DFT results

[r²SCAN] Zr2CSn MAX phase (P63/mmc), +1.5% biaxial strain in the (0001) plane: volume = 18.5 Å³ per atom
[PBEsol] SnGe4Si (Imm2, #44), ε_biax = -1% in the (001) plane: longest distance from Si to its first shell of neighbours = 2.557 Å, strain normal to the (001) plane = 0.823 %
[LDA] ordered Sn0.25Ge0.25Si0.5O2 (C2, #5), ε_biax = +2.4% in the (100) plane (remark: doubtful: it relaxed to a cell whose proportions differ from the given one's by over 8%): volume = 12.9 Å³ per atom
[PBEsol] PdAg3Cu2Sn2 (Pm): lattice constant a = 4.905 Å, lattice constant b = 4.546 Å, lattice constant c = 5.863 Å, density = 10.09 g/cm³, mean distance to the nearest neighbour = 2.749 Å, β of the conventional cell = 90.89 °
[PBE] InScO3 (R32, #155), ε_biax = -1.5% in the (0001) plane: strain normal to the (0001) plane = 1.465 %
[LDA] GaTlPAs (R3m, #160): energy of formation = -0.01 eV per atom
[PBE+U] MnKCs2F7 (P4/mbm, #127): largest spin moment on one atom = 2.970 μB
[LDA (VWN)] SnCrTe3 (R-3, #148): net moment = 0.60 μB per atom
[PBEsol] ZrPbO3 (P4mm, #99): volume = 14.4 Å³ per atom [experimental value: ZrPbO3 (Pbam): volume = 14.25 Å³/atom (300 K, diffraction)]
[r²SCAN] InGaP2 (P3m1): energy of formation = -0.40 eV per atom
[PBEsol] ScInN2 (P3m1), +1.5% biaxial strain in the (0001) plane: strain normal to the (0001) plane = -2.260 %
[PBEsol] ordered In0.25Ga0.25Al0.5N (P3m1, #156): lowest optical phonon at the zone centre (negative if imaginary) = 83.15 cm⁻¹
[PBE0@PBE] ordered In0.5Al1.5O3 (R3, #146), ε_biax = +0.75% in the (10-10) plane: calculated band gap = 5.83 eV
[PBE] Heusler InCu2Lu (Fm-3m, #225), under 5 GPa pressure: lattice constant a = 6.465 Å, density = 10.25 g/cm³, mean distance to the nearest neighbour = 2.799 Å, shortest distance from In to its first shell of neighbours = 2.799 Å, longest distance from In to its first shell of neighbours = 2.799 Å, change in volume = -4.827 % [experimental value: InCu2Lu (MnCu2Al type, Fm-3m) at ambient pressure: a = 6.509 Å]
[PBE] Zn2SeTe (R-3m): volume = 21.5 Å³ per atom
[WC] eta-Sn4Au (Ccce, #68): density of states within about 0.2 eV of the Fermi level = 0.450 states/eV per atom
[PBE] VTiHfN3 (P3m1, #156) (remark: doubtful): energy of formation = -1.46 eV per atom
[PBE] YScAlN3 (Imm2), at 4 GPa: volume = 11.6 Å³ per atom
[PBEsol] antiperovskite InCo3N: density = 9.310 g/cm³, mean distance to the nearest neighbour = 2.053 Å, lattice constant a = 3.792 Å, mean distance from the In site to its 12 nearest neighbours = 2.681 Å [experimental value: a = 3.854 Å (powder diffraction)]
[PET-OMat-S (machine-learned potential)] B4NPAs2 (P-42m, #111): shear modulus (Hill average) = 142.4 GPa, Young's modulus (Hill average) = 331.4 GPa, elastic constant C11 = 330.6 GPa, elastic constant C12 = 79.72 GPa, elastic constant C13 = 84.21 GPa, elastic constant C33 = 322.1 GPa
[PBEsol] MnPd5Ni6 (P4/mmm): volume = 12.4 Å³ per atom
[PET-OMat-S (machine-learned potential)] WSe2, freestanding sheet: energy of formation = -0.46 eV per atom
[PBEsol] galena (PbS), +1% uniaxial deformation along [110]: energy relative to the unstrained cell = 0.469 meV/atom, uniaxial stress, positive in tension = 0.625 GPa
[PBE+D3(BJ)] Pt3TiS6Se2 (P3m1, #156), under biaxial strain of +2.4% in the (0001) plane, other dimensions fixed: energy relative to the unstrained cell = 14.22 meV/atom, mean in-plane stress, positive in tension = 5.049 GPa